{"formula": "AuSc", "sg": "P4/nmm, No. 129", "xc": "r2SCAN", "lattice constant a [Å]": 3.720, "lattice constant c [Å]": 5.909, "density [g/cm³]": 9.825, "mean distance to the nearest neighbour [Å]": 2.793, "mean distance from Sc to its 14 nearest neighbours [Å]": 3.247}
{"formula": "BiHfZn", "sg": "P4/nmm, No. 129", "xc": "HSE06", "lowest optical phonon at the zone centre (negative if imaginary) [cm⁻¹]": 67.58}
{"formula": "BaSe2Sr5Te4", "sg": "C2/m, No. 12", "xc": "r2SCAN", "mean electronic relative permittivity": 5.168, "long-wavelength refractive index (mean over directions)": 2.273}
{"formula": "Ag3Pt", "sg": "P4/mmm, No. 123", "xc": "SCAN+rVV10", "volume [Å³ per atom]": 16.2}
{"formula": "Al4Pt5W", "sg": "P4/mmm, No. 123", "xc": "SevenNet-l3i5 (machine-learned potential)", "bulk modulus [GPa]": 181}
{"formula": "rock-salt YS", "sg": "Fm-3m", "xc": "PBEsol", "highest zone-centre vibration of the computed cell [cm⁻¹]": 300.6, "Poisson's ratio (Hill average)": 0.302, "longitudinal speed of sound in a polycrystal [km/s]": 5.828, "transverse speed of sound in a polycrystal [km/s]": 3.102, "elastic Debye temperature [K]": 378.2, "observed": "Poisson's ratio = 0.284 (single crystal, isotropic average of ultrasonic single-crystal elastic constants), longitudinal speed of sound = 5.794 km/s (single crystal, isotropic average of ultrasonic single-crystal elastic constants), transverse speed of sound = 3181 m/s, or 3.181 km/s (NaCl type, polycrystal), Debye temperature = 370 K (from elastic constants, calculated from measured sound velocities, sound velocity)"}
{"formula": "CdNSe3", "sg": "R-3, No. 148", "xc": "rVV10", "formation energy [eV per atom]": 0.24}
{"formula": "Hf2TaVC4", "sg": "Cmmm", "xc": "PBEsol", "density of states within about 0.2 eV of the Fermi level [states/eV per atom]": 0.398, "shear modulus (Hill average) [GPa]": 206.2, "Young's modulus (Hill average) [GPa]": 496.1, "Poisson's ratio (Hill average)": 0.203, "longitudinal speed of sound in a polycrystal [km/s]": 6.798, "transverse speed of sound in a polycrystal [km/s]": 4.152}
{"formula": "AsLa2O2", "sg": "I4/mmm, No. 139", "xc": "PBEsol", "theoretical band gap [eV]": 0.00}
{"formula": "Ca2NO3Ta", "sg": "Cmcm, No. 63", "xc": "evGW0@PBEsol", "theoretical band gap [eV]": 2.17}
{"formula": "H2SiTe", "sg": "Cm, No. 8", "xc": "optB88-vdW", "remark": "without LO-TO splitting", "highest zone-center phonon frequency [cm⁻¹]": 4139}
{"formula": "Ca6O8Pt", "sg": "Fm-3m, No. 225", "xc": "PBEsol", "hole mass (harmonic mean over directions) [m_e]": 1.988, "shear modulus (Hill average) [GPa]": 65.19, "Young's modulus (Hill average) [GPa]": 163.7, "elastic constant C11 [GPa]": 221.0, "elastic constant C12 [GPa]": 56.76}
{"formula": "Li2CdZnP2", "sg": "R3m", "xc": "PET-MAD-S 1.6 (machine-learned potential)", "volume [Å³ per atom]": 17.2}
{"formula": "As2Ga7P3Sb2", "sg": "R3m, No. 160", "xc": "HISS", "theoretical smallest direct gap [eV]": 0.686, "hole mass (harmonic mean over directions) [m_e]": 0.217}
{"formula": "InLuMgSc", "sg": "F-43m, No. 216", "xc": "PBEsol", "volume [Å³ per atom]": 22.8}
{"formula": "CuMo", "sg": "Pmma, No. 51", "xc": "MACE-MPA-0 (machine-learned potential)", "volume [Å³ per atom]": 13.8}
{"formula": "CdHgSeTe", "sg": "R3m, No. 160", "case": "(0001)-plane biaxial strain: +3%", "xc": "r2SCAN", "volume [Å³ per atom]": 33.4}
{"formula": "Al3InP2Sb2", "sg": "Cm, No. 8", "case": "(001)-plane biaxial strain: -2%", "xc": "GW (G0W0@r2SCAN)", "theoretical band gap [eV]": 1.43}
{"formula": "Ge3S2Sn3Te4", "sg": "Cm, No. 8", "xc": "PET-OMat-S (machine-learned potential)", "formation energy [eV per atom]": -0.22}
{"formula": "Ga5InP6", "sg": "P3m1, No. 156", "xc": "r2SCAN+SOC", "remark": "doubtful: it includes the strain energy of another functional's geometry", "formation energy [eV per atom]": -0.47}
{"formula": "BaI5La", "sg": "C2/c, No. 15", "xc": "r2SCAN", "volume [Å³ per atom]": 41.1}
{"formula": "Al2Ba2GeSiZn4", "sg": "Amm2, No. 38", "case": "-0.75% axial strain in the [001] direction", "xc": "r2SCAN", "lowest optical phonon at the zone centre (negative if imaginary) [cm⁻¹]": 55.06}
{"formula": "Cu2HfY", "sg": "P4/mmm, No. 123", "xc": "MS-B86bl", "density of states within about 0.2 eV of the Fermi level [states/eV per atom]": 1.044, "mean Fermi velocity [10⁵ m/s]": 2.667}
{"formula": "H2InS2Tl", "sg": "P-1, No. 2", "xc": "r2SCAN+D3(BJ)", "hole mass (harmonic mean over directions) [m_e]": 2.080, "shear modulus (Hill average) [GPa]": 7.07, "Young's modulus (Hill average) [GPa]": 17.85, "highest zone-centre vibration of the computed cell [cm⁻¹]": 4346, "energy of mixing from InHS and TlHS in the P-1 structure [meV/atom]": -25.79, "Poisson's ratio (Hill average)": 0.262}